Simulation summary

Crystal	Symmetry	System	Theory	Remark	Result	experimental value
α2-Ti3Ga	-	biaxially strained by +1.5% in the (0001) plane	PET-OMat-S (machine-learned potential)	-	lowest zone-center optical phonon frequency (negative if imaginary) 127.8 cm-1	-
TiTaN2	No. 166	-	GGA-PBE	without LO-TO splitting	highest optical phonon frequency at Γ 536 cm-1	-
t-ZrO2	-	-	WC	-	elastic modulus C33 337.5 GPa; elastic modulus C44 48.76 GPa; Hill-averaged Poisson ratio 0.310	Poisson's ratio 0.32 (tetragonal, ceramic)
Ti3V2Ge3	No. 193	-	PBE+D2	-	density of states within about 0.4 eV of the Fermi energy 0.747 states/eV per atom	-
nichromite (NiCr2O4)	-	biaxially strained by +4.5% in the (001) plane	rigid-ion Morse (force field)	-	ΔE vs. the undeformed cell 27.74 meV/atom; average in-plane stress (tensile positive) 9.042 GPa	-
Cd3Mg4O7	No. 44	+1% axial strain in the [010] direction	PET-OMat-S (machine-learned potential)	-	cell volume per atom 14.2 Å³/atom	-
Zr4WC5	No. 166	biaxially strained by +1% in the (0001) plane	GGA-PBEsol	-	cell volume per atom 12.3 Å³/atom	-
SiO2	P6222	-1.5% uniaxial strain along [0001]	BKS (force field)	-	ΔE vs. the undeformed cell 0.973 meV/atom; uniaxial stress (tension positive) -1.473 GPa	-
In3GaAs4	R3m	+0.8% biaxial strain in the (0001) plane	r²SCAN	-	cell volume per atom 27.4 Å³/atom	-
Li2PdIn	No. 216	at a pressure of 5 GPa	GGA-PBE	-	cell volume per atom 15.5 Å³/atom	-
Li3MoI6	Fm-3m	at 15 GPa	GGA-PBEsol	-	density of states within about 0.2 eV of the Fermi energy 0.521 states/eV per atom	-
CsCl-type RbI	Pm-3m	at 1 GPa	MACE-MPA-0+D3(BJ) (machine-learned potential)	-	cell volume per atom 39.6 Å³/atom	RbI (Fm-3m) at ambient pressure: volume 49.21 Å³/atom (diffraction)